Calculated properties

Compound; Symmetry; Case; Theory; Remark; Result; measured
rhombohedral PtCo3GeSi3; R3; external pressure of 7.5 GPa; revPBE; -; density of states N(E) averaged over approximately EF ± 0.2 eV 0.429 states/eV per atom; -
C; Fd-3m; -; MACE-MPA-0 (machine-learned potential); -; K0 359 GPa; bulk modulus 443 GPa (diamond)
WMo3Se8; Imm2; -; PBE+D3(BJ); -; maximum first-shell W–neighbour separation r_max 2.534 angstrom; -
trigonal SiGe; P3m1; -; DFT-PBEsol; -; Debye temperature from elastic constants 451.9 K; -
Ba4Sb3; I-43d; -; DFT-PBEsol; -; frequency of the lowest Γ-point optical mode (negative values denote imaginary frequencies) 45.11 cm-1; -
monoclinic TaNb2VO10; Pm; uniaxial strain ∥ [100]: -1.5%; CHGNet 0.3.0 (machine-learned potential); -; "ΔE vs. the undeformed cell 1.247 meV per atom; stress along the uniaxial loading direction (positive for tension) -2.135 GPa"; -
rhombohedral TiSn3S8; R-3m; -; DFT-PBEsol; doubtful: it includes the strain energy of another functional's geometry; formation energy -0.6 eV atom⁻¹; -
cubic Ti3Sn; Pm-3m; uniaxial strain ∥ [001]: -1.5%; DFT-PBE; -; "density of states N(E) averaged over approximately EF ± 0.2 eV 1.427 states/eV per atom; ⟨vF⟩ 1.816 10⁵ m/s; ΔE vs. the undeformed cell 0.462 meV per atom; stress along the uniaxial loading direction (positive for tension) -0.399 GPa"; -
hexagonal HgZnS2; P63mc; external pressure of 4.5 GPa; PET-MAD-S 1.6 (machine-learned potential); -; atomic volume 21 Å³ per atom; -
trigonal CdMn2SnO6; P-3m1; -; PET-OMat-S (machine-learned potential); -; "G_Hill 44.46 GPa; VRH-averaged elastic modulus E 120.6 GPa; single-crystal elastic constant C11 180.6 GPa; single-crystal elastic constant C12 110.5 GPa; single-crystal elastic constant C13 109.7 GPa; single-crystal elastic constant C33 246.8 GPa"; -
triclinic Li2Al2SiGe3O12; P1; -; RPBE; -; hole conductivity effective mass (directional harmonic mean) 2.443 m0; -
orthorhombic VMo3S8; Imm2; -; r²SCAN+rVV10; doubtful; density of states N(E) averaged over approximately EF ± 0.4 eV 0.230 states/eV per atom; -
rhombohedral GeSi5N8; R-3m; under biaxial strain of +1.6% in the (0001) plane; SevenNet-0+D3(BJ) (machine-learned potential); -; "ΔE vs. the undeformed cell 10.67 meV per atom; average in-plane stress (tensile positive) 11.93 GPa"; -
orthorhombic NiGe; -; under biaxial strain of +1.5% in the (001) plane; DFT-PBE; -; atomic volume 14 Å³ per atom; unstrained NiGe (Pnma): volume 13.40 Å³/atom (diffraction)
monoclinic Ga3AlAs3Sb; Cm; uniaxial strain ∥ [001]: +1.6%; DFT-r2SCAN; -; atomic volume 24 Å³ per atom; -
monoclinic Ta3SbO10; Pm; uniaxial strain ∥ [100]: +0.8%; HSE06@PBE; -; theoretical E_gap 3.6 eV; -
tetragonal BaC2; I4/mmm; -; PET-OMAD-S (machine-learned potential); -; atomic volume 22 Å³ per atom; -
monoclinic SnGe3O8; P2; uniaxial strain ∥ [001]: +2%; optB88-vdW; doubtful; hole conductivity effective mass (directional harmonic mean) 0.572 m0; -
AuGaSeTe; I212121; -; DFT (LDA); -; atomic volume 26 Å³ per atom; -
K6Si2O7; P21/c; +2.4% uniaxial strain along [010]; DFT-PBEsol; -; theoretical E_gap 3.6 eV; -
half-Heusler LiMgP; -; uniaxial strain ∥ [110]: -0.5%; GW (G0W0@PBE); -; theoretical E_gap 2.3 eV; unstrained LiMgP (cubic MgAgAs type (C1b, half-Heusler), F-43m): band gap 2.3 eV (powder, 300 K, UV-Vis diffuse reflectance)
orthorhombic Ti4InAl3; Cmmm; -; optB88-vdW; doubtful: it includes the strain energy of another functional's geometry; formation energy -0.3 eV atom⁻¹; -
GeS; -; free-standing 2D crystal, cell parameters taken from GeSe; DFT-PBE; -; VBM depth below vacuum 5.2 eV; -
WS2; P63/mmc; +2% biaxial strain in the (0001) plane, other dimensions held; PBE+D3(BJ); without LO-TO splitting; top zone-centre optical mode 428 cm-1; WS2 (P63/mmc): highest zone-centre phonon 438 cm⁻¹ (at 300 K, by infrared reflectance, on a pressed pellet)